Computed values

WMoO6 [P4mm, No. 99], +1.2% biaxial strain in the (110) plane by CHGNet 0.3.0 (machine-learned potential) (remark: doubtful: the cells may differ in a second way, such as a distortion that only some of them made, so their differences needn't come from the stated change) → strain energy Es 4.213 meV per atom
trigonal tellurium [P3221, No. 154] by PET-OMat-S (machine-learned potential) (remark: doubtful: it relaxed to a cell whose proportions differ from the given one's by over 8%) → Hill-averaged shear modulus GH 11.66 GPa, VRH-averaged elastic modulus E 30.11 GPa, elastic constant C11 32.11 GPa, elastic constant C12 14.74 GPa, elastic constant C13 20.39 GPa, elastic constant C33 48.65 GPa [observed: shear modulus = 16.7 GPa (A8), Young's modulus = 40 GPa (hexagonal), C11 = 32.7 GPa (single crystal, 295 K, sound velocity), C12 = 9.1 GPa (single crystal), C13 = 25.7 GPa (single crystal), C33 = 72.2 GPa (single crystal, 295 K, sound velocity)]
Pb3STe2 [P-3m1] by r2SCAN → bulk modulus B 46 GPa
LaSmSb2Te2 [P4mm, No. 99] by PET-OMat-S (machine-learned potential) → elastic constant C44 3.98 GPa, Poisson's ratio (Voigt–Reuss–Hill average) 0.367